OFR2 gives Heusler SnCo₂Sc (at a pressure of 15 GPa) a cell volume per atom of 13 Å3/atom. When SnCo2Sc (Fm-3m) at ambient pressure is measured, the volume is 14.81 Å³/atom (diffraction). vdW-DF-cx predicts that LaZr3 [P4/mmm] has a formation energy of 0.1 eV per atom. DFT-r2SCAN gives Ga₂ZnGeN₄ [Pmm2] (remark: without LO-TO splitting) a highest Γ-point phonon frequency of 770 cm^-1. optB86b-vdW predicts that TaVW2 [Imm2] has a formation energy of -0.1 eV per atom. DFT-r2SCAN gives PbGe3Si [Imm2] (on the lattice of SnGe3Si) (remark: without LO-TO splitting) a highest Γ-point phonon frequency of 447 cm^-1. DFT-PBEsol gives Na₆OTe₂ [Fm3̄m] a K_0 of 20 GPa. PET-OMat-S (machine-learned potential) predicts that Fe₂CaSi₂ [I4/mmm] (+1% uniaxial strain parallel to [100]) has a strain energy E_s of 0.673 meV per atom and a longitudinal stress in uniaxial tension (+) or compression (−) of 1.448 GPa. DFT-r2SCAN predicts that Al₃BP₄ [P4̄m2] (remark: without LO-TO splitting) has a highest Γ-point phonon frequency of 637 cm^-1. DD-r2SCANH gives Bi2Te3 [C2/m] a computed bandgap of 0.8 eV. In the lab, Bi2Te3 (rhombohedral, R-3m) shows a band gap of 0.14 eV. DD-r2SCANH+SOC predicts that NaAgZnSnS4 [I-4] has a computed minimum direct energy gap of 2.499 eV. PET-MAD-S 1.6 (machine-learned potential) gives AlPtTi [P6₃/mmc] (+1.2% uniaxial strain parallel to [112̄0]) a cell volume per atom of 15 Å3/atom. WC gives In₂NSb [Pmc2₁] a formation energy of 0.1 eV per atom.